At the HSE06 level, vanadium-site W in monoclinic LaVO<sub>4</sub> (lanthanum vanadate) in P2<sub>1</sub>/c (1/4 substitution) shows a calculated max. energy gap near E<sub>F</sub> of 2.358 eV, a calculated highest occupied to lowest unoccupied eigenvalue gap of 2.351 eV, a net spin magnetisation per cell of 1 μB and a maximum atom-resolved spin moment of 0.755 μB. When undoped LaVO4 (monoclinic monazite, P21/c) is measured, the band gap is 3.5 eV (powder).
According to HSE06, monoclinic Sr<sub>2</sub>AlGeP in P2<sub>1</sub>/m has a calculated max. energy gap near E<sub>F</sub> of 0.708 eV and a calculated highest occupied to lowest unoccupied eigenvalue gap of 0.708 eV.
At the HISS level, K-site Na in orthorhombic ordered KTa<sub>0.5</sub>Nb<sub>0.5</sub>O<sub>3</sub> in Imm2 (1/8 substitution) (remark: doubtful: the cells may differ in a second way, such as a distortion that only some of them made, so their differences needn't come from the stated change) shows a calculated max. energy gap near E<sub>F</sub> of 4.193 eV and a calculated highest occupied to lowest unoccupied eigenvalue gap of 4.193 eV. Experimentally, undoped KTa0.5Nb0.5O3 (alloy) has a band gap of 3.6 eV.
According to HSE06, neutral antisite Hf on the Sn sublattice in orthorhombic HfSn<sub>2</sub>GeO<sub>8</sub> in Cmmm (24 atoms per supercell) has a calculated max. energy gap near E<sub>F</sub> of 4.005 eV and a calculated highest occupied to lowest unoccupied eigenvalue gap of 4.005 eV.
At the HSE06 level, Ga substituting for Cd in Cu2CdSiS4 in Pmn21 (1 in 4) shows a calculated max. energy gap near E<sub>F</sub> of 0.878 eV, a calculated highest occupied to lowest unoccupied eigenvalue gap of 0.524 eV, a net spin magnetisation per cell of 1 μB and a maximum atom-resolved spin moment of 0.264 μB. In the lab, undoped Cu2CdSiS4 (orthorhombic, Pmn21) shows a band gap of 2.45 eV.
At the r2SCAN+D4 level, S-site P (site 2 of 3) in monoclinic ordered CdS<sub>0.6</sub>Te<sub>0.4</sub> in Cm (1/9 substitution) (remark: doubtful: the moment doesn't fit the electron count, so bands are partly filled on this k-mesh) shows a calculated max. energy gap near E<sub>F</sub> of 0.730 eV and a calculated highest occupied to lowest unoccupied eigenvalue gap of 0.000 eV. As measured, CdS0.6Te0.4 (alloy) has an optical gap of 1.54 eV (film, direct allowed transition, Tauc plot).
At the HSE06 level, P-site Ga in wurtzite-derived Mg<sub>2</sub>PN<sub>3</sub> (1/6 substitution) shows a calculated max. energy gap near E<sub>F</sub> of 3.243 eV, a net spin magnetisation per cell of 2 μB and a maximum atom-resolved spin moment of 0.581 μB. In experiments on undoped Mg2PN3 (Cmc21), the band gap is 5.0 eV (powder, diffuse reflectance).
At the r2SCANh level, I-site Se in tetragonal AgFeI<sub>4</sub> in I-4 (25% Se doping) (remark: not the ground state; doubtful) shows a calculated max. energy gap near E<sub>F</sub> of 0.313 eV and a calculated highest occupied to lowest unoccupied eigenvalue gap of 0.000 eV.
According to HSE06, Zn-site Ga (next to 1 Se and 3 Te) in orthorhombic ordered Hg<sub>0.25</sub>Zn<sub>0.75</sub>Se<sub>0.25</sub>Te<sub>0.75</sub> in Amm2 (1/12 substitution) has a calculated max. energy gap near E<sub>F</sub> of 0.582 eV and a calculated highest occupied to lowest unoccupied eigenvalue gap of 0.000 eV.
According to r²SCAN, Ga-site Hf in rhombohedral InGaZnO<sub>4</sub> (IGZO) in R3m (1/4 substitution) has a calculated max. energy gap near E<sub>F</sub> of 1.793 eV and a calculated highest occupied to lowest unoccupied eigenvalue gap of 0.000 eV. In the lab, undoped InGaZnO4 (phase not stated) shows a band gap of 3.4 eV.
According to vdW-DF-cx, a neutral Pb monovacancy in trigonal Pb<sub>2</sub>CdS<sub>3</sub> in P-3m1 (24 atoms per supercell) has a calculated max. energy gap near E<sub>F</sub> of 0.970 eV.
According to HSE06, Ge substituting for Al (site 4 of 6) in Al6P3AsSb2 in P3m1 (1 in 18) has a calculated max. energy gap near E<sub>F</sub> of 0.369 eV, a calculated highest occupied to lowest unoccupied eigenvalue gap of 0.000 eV and a maximum atom-resolved spin moment of 0.088 μB.
According to HSE06, Zn-site Ga in monoclinic ordered Cd<sub>0.5</sub>Zn<sub>0.5</sub>Se<sub>0.75</sub>Te<sub>0.25</sub> in C2 (12.5% Ga doping) has a calculated max. energy gap near E<sub>F</sub> of 1.402 eV and a calculated highest occupied to lowest unoccupied eigenvalue gap of 0.000 eV.
At the HSE06 level, a neutral O vacancy in FrInO2 in I-42d (32-atom cell) shows a calculated max. energy gap near E<sub>F</sub> of 2.542 eV and a calculated highest occupied to lowest unoccupied eigenvalue gap of 2.542 eV.
At the PBE0 level, S-site Se (3-fold site) in monoclinic AgAuS<sub>2</sub> in P2<sub>1</sub>/c (12.5% Se doping) (remark: doubtful: the k-points may have missed a band edge, or a crossing of bands) shows a calculated max. energy gap near E<sub>F</sub> of 1.757 eV and a calculated highest occupied to lowest unoccupied eigenvalue gap of 1.757 eV.
According to PBEsol, Cl substituting for O (next to 1 W) in Ba2WMoO8 in I-4 (1 in 16) has a calculated max. energy gap near E<sub>F</sub> of 3.331 eV and a calculated highest occupied to lowest unoccupied eigenvalue gap of 0.144 eV.
According to HSE06@PBE, Se substituting for Te (next to 3 Mo) in WMoTe4 in P-6m2 (1 in 16) has a calculated max. energy gap near E<sub>F</sub> of 1.151 eV and a calculated highest occupied to lowest unoccupied eigenvalue gap of 1.151 eV.
At the HSE12s level, a neutral S monovacancy (next to 3 Cu and 1 In) in rhombohedral CuInS<sub>2</sub> (copper indium sulfide) in R3m (28 atoms per supercell) shows a calculated max. energy gap near E<sub>F</sub> of 1.265 eV and a calculated highest occupied to lowest unoccupied eigenvalue gap of 1.265 eV. As measured, undoped CuInS2 (I-42d) has a band gap of 1.53 eV (bulk).
According to HSE06, monoclinic Ag<sub>2</sub>CdSiS<sub>3</sub>Te in Cm has a calculated max. energy gap near E<sub>F</sub> of 1.539 eV and a calculated highest occupied to lowest unoccupied eigenvalue gap of 1.539 eV.
At the HSE06 level, Zr substituting for Hf in GeHfO3 in R3m (1 in 9) shows a calculated max. energy gap near E<sub>F</sub> of 4.743 eV and a calculated highest occupied to lowest unoccupied eigenvalue gap of 4.743 eV.
At the PBEsol level, α-NbO2 in I41/a shows a calculated max. energy gap near E<sub>F</sub> of 0.401 eV and a calculated highest occupied to lowest unoccupied eigenvalue gap of 0.401 eV. Measurements on NbO2 (I41/a) find a band gap of 0.88 eV.
According to PBEsol+D3(BJ), Zn-site Cd in tetragonal ordered Zn<sub>2</sub>Sn<sub>0.5</sub>Ge<sub>0.5</sub>O<sub>4</sub> in I-4m2 (1/8 substitution) has a calculated max. energy gap near E<sub>F</sub> of 0.714 eV and a calculated highest occupied to lowest unoccupied eigenvalue gap of 0.714 eV.
According to HSE06, a neutral W-on-Te antisite in W2Se3Te in P-6m2 (48-atom cell) has a calculated max. energy gap near E<sub>F</sub> of 0.624 eV and a calculated highest occupied to lowest unoccupied eigenvalue gap of 0.000 eV.
According to HISS, a neutral Te monovacancy (site 2 of 2) in monoclinic ordered ZnS<sub>0.6</sub>Te<sub>0.4</sub> in Cm (30 atoms per supercell) has a calculated max. energy gap near E<sub>F</sub> of 2.021 eV and a calculated highest occupied to lowest unoccupied eigenvalue gap of 2.021 eV.